Calculated properties

formula, symmetry, case, theory, volume [Å³/atom], experimental value
Zn₃SSe₂, Cmc2₁, -, SOGGA11, 23, -
HfMoSe2Te2, P-6m2, -, DFT (LDA), 23, -
CsOsF₆, R3̄m, -, HSE12s, 19, -
CaYSn₂, Amm2, -, BEEF-vdW, 29, -
rock-salt NaF, Fm3̄m, -3% (111) biaxial strain, PET-OMat-S+D3(BJ) (machine-learned potential), 12, "unstrained NaF (Fm-3m): volume = 12.49 Å³/atom (341 K, diffraction)"
rock-salt CaO, Fm3̄m, -, PET-OMAD-S (machine-learned potential), 14, volume = 13.91 Å³/atom (diffraction)
WMo3Te8, Imm2, -, rVV10, 27, -
Ni₂CuIn, I4̄m2, -, DFT (PBEsol), 13, -